| Crystal | Space group | Method | Remark | Computed energy band gap [eV] | experiment |
|---|---|---|---|---|---|
| CoP3 | Im-3 | HSE | - | 0.2 | band gap 0.43 eV (skutterudite, 298 K) |
| NaAlVF$_{6}$ | P$\bar{3}$1c | HSE | - | 4.3 | - |
| Ag$_{2}$Sn$_{3}$Se$_{8}$ | C2/m | HSE | - | 0.0 | - |
| Ce$_{3}$NCl$_{3}$ | P2$_{1}$/m | HSE | - | 0.0 | - |
| BaGdAuS$_{3}$ | Cmcm | HSE | - | 2.5 | - |
| Pb$_{2}$WF$_{8}$ | P$\bar{1}$ | HSE | - | 2.2 | - |
| Ca$_{3}$Ga$_{8}$ | Immm | r²SCAN | - | 0.0 | - |
| AgIn$_{5}$Te$_{8}$ | F$\bar{4}$3m | HSE | - | 0.0 | AgIn5Te8 (alloy, I-42m): band gap 0.99 eV (UV-vis absorption) |
| Mn$_{2}$Si$_{2}$O$_{7}$ | C2/m | r2SCAN+U | - | 1.9 | - |
| AuAsTe$_{2}$ | P4/mmm | HSE | - | 0.0 | - |
| CsNaCeBr6 | P-31c | HSE | - | 2.7 | - |
| Bi$_{2}$O$_{3}$ | P$\bar{3}$m1 | HSE | - | 2.0 | Bi2O3 (cubic): band gap 2.9 eV (300 K, approximate) |
| NaYCu$_{2}$Sb$_{2}$ | P$\bar{3}$m1 | HSE | - | 0.0 | - |
| Cs$_{3}$TaF$_{8}$ | P6$_{3}$mc | HSE | - | 6.2 | - |
| IrBiP | P2$_{1}$/c | r²SCAN | - | 0.2 | - |
| CoRuSi | Pnma | r²SCAN | - | 0.0 | - |
| YSc$_{2}$AgC | P4/mmm | r²SCAN | - | 0.0 | - |
| TlLu(CO$_{3}$)$_{2}$ | C2/c | HSE | - | 5.8 | - |
| Ni$_{7}$AlGe$_{2}$ | I4/mmm | r²SCAN | - | 0.0 | - |
| Na5Nd4Ge4O16F | I-4 | r²SCAN | 4f levels left out | 4.6 | - |
| Li$_{2}$MgZnF$_{6}$ | R3 | HSE | - | 8.4 | - |
| SrAlBi | Pnma | HSE | - | 0.0 | - |
| CoMn$_{2}$O$_{6}$ | C2/m | r2SCAN+U+rVV10 | - | 1.4 | - |
| Fe$_{3}$Co$_{4}$ | Cm | r²SCAN | - | 0.0 | - |
| CrBrCl | Cm | HSE | - | 3.2 | - |
| SrCa$_{2}$PbBr$_{8}$ | P2/m | r2SCAN+rVV10 | - | 4.2 | - |
| Ba$_{2}$Mg$_{12}$In$_{5}$ | R$\bar{3}$m | r²SCAN | - | 0.0 | - |
| BiIn$_{3}$Te$_{2}$ | I4/mmm | HSE | - | 0.0 | - |
| RbRhVCl$_{6}$ | P312 | HSE | - | 2.0 | - |
| NdK3Si2O7 | P63/mcm | HSE | 4f levels left out | 5.1 | - |
| Cu$_{2}$Ta$_{4}$O$_{11}$ | C2/c | HSE | - | 2.5 | - |
| Pd$_{7}$Al | Fm$\bar{3}$m | r²SCAN | - | 0.0 | - |